DFT-r2SCAN run on Ti8ON3 (space group C2/m) finished: formation energy = -1.6 eV atom⁻¹
the study of doping limits (r2SCAN, against HSE06's band edges) run on stannite copper cadmium tin selenide (space group I-42m, no. 121) finished: depth of the n-type pinning level below the bottom of the conduction band = -0.04 eV, p-type doping limit above the VBM = 0.16 eV
r2SCAN+rVV10 run on tetragonal Ag2CdSiTe4 (space group I-4, no. 82) finished: ρ_calc = 5.79 g/cm^3, formation energy with respect to competing phases = 5 meV/atom, energy of cohesion = 2.98 eV atom⁻¹
r2SCANh run on monoclinic Lu16O15Se8S (space group Cm, no. 8) finished: calculated fundamental gap including spin–orbit effects = 3.02 eV, ρ_calc = 9.23 g/cm^3, formation energy with respect to competing phases = 45 meV/atom
r2SCAN+rVV10 run on tetragonal SrBe2As2 (space group I4/mmm, no. 139) finished: volume = 18 Å3/atom
DFT-r2SCAN run on orthorhombic palladium monogermanide finished: volume = 16 Å3/atom; vs experiment: volume 15.75 Å³/atom (diffraction)
r2SCAN, against HSE06's band edges run on monoclinic SnGe2O6 (space group C2/c, no. 15), O_i defect finished: donor level below the CBM = 2.41 eV, acceptor transition level relative to the valence band maximum = 2.85 eV, depth of the defect's deepest level from the nearer band edge = 1.81 eV
DFT-r2SCAN run on ZrTiAl (space group P63/mmc), (11-20) surface finished: vacuum work function = 4.3 eV
DFT-r2SCAN run on orthorhombic Ba2Sb2O7 (space group Cmcm, no. 63) finished: volume = 15 Å3/atom
DFT-r2SCAN run on cubic MoSi (space group P2_13, no. 198) finished: volume = 14 Å3/atom
r2SCAN+rVV10 run on tetragonal Ga4SnSb2Se (space group I-42m, no. 121), (102)-oriented surface finished: E_vac − E_VBM = 4.8 eV
r2SCANh run on monoclinic Zn16Si16As15P16N (space group C2, no. 5), no spin finished: ρ_calc = 4.13 g/cm^3
DFT-r2SCAN run on monoclinic Cs16Hg7ZnI8Br24 (space group Cm, no. 8), (001)-oriented surface finished: surface energy per unit area = 0.1 J m-2
DFT-r2SCAN run on pyrochlore neodymium stannate (remark: 4f levels left out) finished: calculated E_g^dir = 3.55 eV; vs experiment: band gap 3.5 eV (pyrochlore)
DFT-r2SCAN run on Hf15ReO32 (space group Cm), (001) surface finished: surface energy per unit area = 1.2 J m-2
r2SCAN+rVV10 run on Li2BaSi (space group Pmmn) finished: elastic shear modulus = 17 GPa, Young's modulus = 42 GPa
DFT-r2SCAN run on NaNbO3 (space group R3c) finished: ρ_calc = 4.55 g/cm^3, formation energy with respect to competing phases = -51 meV/atom, energy of cohesion = 5.95 eV atom⁻¹; vs experiment: NaNbO3 (orthorhombic, Pbcm): density 4.55 g/cm³
DFT-r2SCAN run on MgZr2In5 (space group Pbam) finished: volume = 22 Å3/atom
DFT-r2SCAN run on orthorhombic CaSc2O4 (calcium scandate) (space group Pnma, no. 62) finished: depth of the in-gap state of the self-trapped hole = 1.28 eV, self-trapping energy for holes = 0.263 eV
the RPA on parting layers (on PBEsol's orbitals, with r2SCAN+rVV10's spacing and relaxation) run on beta-hafnium nitride bromide finished: RPA exfoliation energy = 12.9 meV/Å²
DFT-r2SCAN run on monoclinic NaCaFeReO6 (space group P2_1, no. 4) finished: elastic shear modulus = 79 GPa, Young's modulus = 201 GPa
DFT-r2SCAN run on CaScBi (space group P4/nmm) finished: elastic shear modulus = 30 GPa, Young's modulus = 74 GPa
an optimally tuned hybrid with spin-orbit coupling run on triclinic Ag2CdZn3Ga2S8 (space group P1, no. 1) finished: calculated energy band gap = 3.2 eV
a fit to the RPA's screening (on r2SCAN's bands) run on alpha-zinc orthovanadate finished: range-separation parameter = 1.42 Å⁻¹
the study of a defect (r2SCAN+rVV10, against HSE06's band edges) run on rhombohedral ScInSe2 (space group R-3m, no. 166), Te_Se defect finished: ΔH_f of the defect at E_F = E_VBM + E_g/2 in its most favorable growth limit = 0.39 eV
DFT-HSE06 run on rhombohedral KErTe2 (space group R-3m, no. 166) (remark: 4f levels left out) finished: calculated E_g^dir = 3.11 eV
G0W0 from r2SCAN run on CaSbO3 (space group R3) finished: calculated difference between the direct and fundamental G0W0 band gaps without excitonic effects = 0.33 eV
r2SCAN+rVV10 run on BaPd4Bi12 (space group Im-3) finished: elastic shear modulus = 19 GPa, Young's modulus = 51 GPa
DFT-r2SCAN run on tetragonal Pb7GaTi8O24 (space group P4mm, no. 99) finished: volume = 13 Å3/atom
r2SCAN+rVV10 run on SrNiIr (space group Imma) finished: formation energy = -0.2 eV atom⁻¹
r2SCAN+rVV10 run on tetragonal Sr3Sc2O6 (space group I4/mmm, no. 139) finished: elastic shear modulus = 56 GPa, Young's modulus = 144 GPa
r2SCAN+D4 run on monoclinic TiSeS (space group P2_1/m, no. 11), (001)-oriented surface finished: vacuum work function = 5.7 eV